Calculated properties

[PBEsol] Ge1 Se4 Sn1, 2D sheet, ε_biax = +2.4% in plane: mean distance to the nearest neighbour = 2.613 Å, height between the outermost atoms = 3.061 Å, shortest distance from Ge to its first shell of neighbours = 2.580 Å, longest distance from Ge to its first shell of neighbours = 2.614 Å
[PBEsol] Hg1 K1 Sb1 (P6_3/mmc), under uniaxial strain of -1.5% in the [1-100] direction: lattice constant a = 4.758 Å, lattice constant c = 10.18 Å, density = 5.946 g/cm³, mean distance to the nearest neighbour = 3.081 Å, shortest distance from Sb to its first shell of neighbours = 2.762 Å, longest distance from Sb to its first shell of neighbours = 2.766 Å; vs experiment: unstrained Hg1 K1 Sb1 (P63/mmc): a = 4.78, c = 10.22 Å (powder diffraction)
[r²SCAN] CoPtNi2Si4 (Pm): shortest distance from Ni to its first shell of neighbours = 2.238 Å, longest distance from Ni to its first shell of neighbours = 2.781 Å
[PBE] GeScSbTe4, sheet: formation energy = -0.48 eV/atom
[PBEsol] Fe2 Mn1 Ni3 (P2/m): density of states within about 0.2 eV of the Fermi level = 1.008 states/eV per atom, spin polarisation near the Fermi level = 20.62 %, largest spin moment on one atom = 2.458 μB
[rev-vdW-DF2] Au1 I4 Tl1 (P2_1/c), (001) plane strained biaxially by +0.5%: lattice constant a = 8.293 Å, lattice constant b = 4.881 Å, lattice constant c = 13.80 Å, density = 6.312 g/cm³, mean distance to the nearest neighbour = 2.804 Å, shortest distance from I to its first shell of neighbours = 2.662 Å
[r²SCAN] cubic CsSnBr3 (Pm-3m), -0.5% biaxial strain in the (110) plane: volume = 39.7 Å³/atom
[PBE] As1 Nb1 O6 Sr1 (P312): elastic constant C33 = 107.0 GPa, elastic constant C44 = 35.94 GPa, Poisson's ratio (Hill average) = 0.308, longitudinal speed of sound in a polycrystal = 5.781 km/s, transverse speed of sound in a polycrystal = 3.046 km/s, elastic Debye temperature = 421.0 K
[PBE] Nb1 W1 (Cmmm): density of states within about 0.4 eV of the Fermi level = 0.698 states/eV per atom
[r²SCAN] Al1 Nb4 Te8 (F-43m) (remark: doubtful): density of states within about 0.4 eV of the Fermi level = 0.487 states/eV per atom
[GLLB-SC] SnGe3Si2N8 (Pm) (remark: doubtful): hole mass (harmonic mean over directions) = 2.791 m_e
[PBE] Ga1 In2 P3 (Cm): mean electron effective mass = 0.06 m_e
[r²SCAN] N5 Ti3 Zr2 (C2/m), at 4.5 GPa: density of states within about 0.2 eV of the Fermi level = 0.395 states/eV per atom
[HSE06@PBE] Ga6 In6 S2 Se9 Te1 (P31m): theoretical smallest direct gap = 1.245 eV
[PBE] La1 O6 Sb1 Sc2 (R32) (remark: doubtful: it includes the strain energy of another functional's geometry): formation energy = -2.90 eV/atom
[PBE] hexagonal LaBr3: lowest optical phonon at the zone centre (negative if imaginary) = 65.73 cm⁻¹, mean electronic relative permittivity = 4.396, long-wavelength refractive index (mean over directions) = 2.097, birefringence (extraordinary less ordinary index) = 0.111; vs experiment: LaBr3 (P63/m): refractive index = 2.05 (Ce-doped)
[SevenNet-0 (machine-learned potential)] Hf1 O6 Pb2 Zr1 (P4mm): formation energy = -2.53 eV/atom
[PBE+D3(BJ)] Hf2S3Se (P3m1), +1.5% biaxial strain in the (0001) plane: theoretical smallest direct gap = 1.401 eV
[PBEsol] Ga4 S3 Se1 (Pm): density = 4.139 g/cm³, mean distance to the nearest neighbour = 2.338 Å, lattice constant a = 5.307 Å, lattice constant b = 3.675 Å, lattice constant c = 9.342 Å, β of the conventional cell = 90.77 °
[PBE] Mo2 S1 Se3, 2D sheet, ε_xx = +4%, other strain components zero, x ∥ shortest lattice vector (remark: doubtful): electron affinity = 4.11 eV
[PBEsol] CaSi2 (Pnma): volume = 21.5 Å³/atom; vs experiment: CaSi2 (P-3m1): volume = 22.25 Å³/atom (diffraction)
[r2SCAN+D3(BJ)] S5 Se3 W4 (Cm), Cm site ordering, fraction of unlike pairs = 40%: density = 8.293 g/cm³, mean distance to the nearest neighbour = 2.436 Å, lattice constant a = 25.92 Å, lattice constant b = 3.216 Å, lattice constant c = 5.569 Å, β of the conventional cell = 102.4 °
[PW91] C2 Si1 Ti1 (P6_3mc), under uniaxial strain of -3% in the [1-100] direction: theoretical smallest direct gap = 0.856 eV
[SevenNet-0 (machine-learned potential)] As1 Au1 Li2 Te4 (P-42m), -2.4% biaxial (110) strain at constant perpendicular cell length: energy relative to the unstrained cell = 6.082 meV/atom, mean in-plane stress, positive in tension = -1.438 GPa
[PW91] Bi1 Li2 O6 Sb1 (R3) (remark: doubtful): hole mass (harmonic mean over directions) = 3.368 m_e
[MACE-MPA-0 (machine-learned potential)] O6 Pb2 Ru1 Sn1 (P4/mmm): formation energy = -1.26 eV/atom
[HSE06] Cr1 F7 K3 (P4/mbm), ferromagnetic: largest spin moment on one atom = 1.966 μB
[PBEsol] zinc-blende BeSe (F-43m), +1% uniaxial strain along [110]: lowest optical phonon at the zone centre (negative if imaginary) = 501.0 cm⁻¹, mean electronic relative permittivity = 6.114, long-wavelength refractive index (mean over directions) = 2.473; vs experiment: unstrained BeSe (F-43m): electronic permittivity = 6.1
[PBE] O6 Pb1 Sr1 Ti1 Zr1 (I-4): formation energy = -2.78 eV/atom
[r²SCAN] wurtzite GaP (P63mc) (remark: doubtful): mean electron effective mass = 0.19 m_e; vs experiment: GaP (zincblende, F-43m): electron mass = 0.35 m_e (X minimum)
[MACE-MPA-0 (machine-learned potential)] MnFe2Pt (P-6m2): elastic constant C44 = 32.44 GPa, Poisson's ratio (Hill average) = 0.339, longitudinal speed of sound in a polycrystal = 4.190 km/s, transverse speed of sound in a polycrystal = 2.067 km/s, elastic Debye temperature = 296.0 K
[TPSS] Au3 Pd2 Pt2 Rh1 (P2/m) (remark: doubtful): net magnetic moment = 0.22 μB/atom